DFT results

Q: What does r²SCAN give for TiNiP2 in Pnma?
A: The formation energy is -0.86 eV/atom.

Task: estimate the r²SCAN result for orthorhombic CaAlO(BO3) in Cccm (no spin).
Answer: density 2.59 g/cm³ and cohesive energy 6.46 eV/atom

Task: estimate the HSE06+D3 result for Sn2Te3 in R-3m.
Answer: volume 29.4 Å³/atom

Task: estimate the r²SCAN result for a cubic YPb3(1 1 1) slab in Pm-3m.
Answer: work function 3.78 eV

Task: estimate the r²SCAN result for tetragonal Cd3BeS4 in I-42m.
Answer: magnetic moment 0.00 μB/atom

Q: What does r2SCAN+rVV10 give for orthorhombic Sc3As2S in Immm?
A: The formation energy is -1.82 eV/atom.

Q: What does r2SCAN+rVV10 give for cubic Zn4B6O13 in I-43m?
A: The volume is 9.0 Å³/atom.
When it is measured, the volume is 9.05 Å³/atom (diffraction).

Task: estimate the r²SCAN result for a monoclinic Sc2Ti2O7(1 1 1) slab in C2/m.
Answer: ionization potential 6.93 eV

Q: What does r²SCAN give for tetragonal CoIn3 in P42/mnm?
A: The product of λ and the phonons' mean square energy is 39.1 meV² and the logarithmic mean energy of the phonons that couple in r2SCAN, with any correction for spin-orbit coupling is 10.5 meV.

Q: What does r2SCAN+rVV10 give for orthorhombic La2ZnO4 in Cmce?
A: The change of the mean refractive index with pressure is 1.77 10⁻³ per GPa, the largest stress-optic coefficient is 4.10 per TPa, the largest acousto-optic figure of merit for longitudinal sound is 1.02 10⁻¹⁵ s³/kg and the largest Brillouin figure n⁷p²/ρv is 63.0 10⁻⁹ m² s/kg.

Q: What does GGA-PBEsol give for cubic Mg6SiO8 in Fm-3m (remark: without LO-TO splitting)?
A: The highest zone-center phonon is 646 cm-1.

Q: What does r²SCAN give for the (100) surface of Fe5Co6Si in Immm?
A: The surface energy is 2.56 J/m2.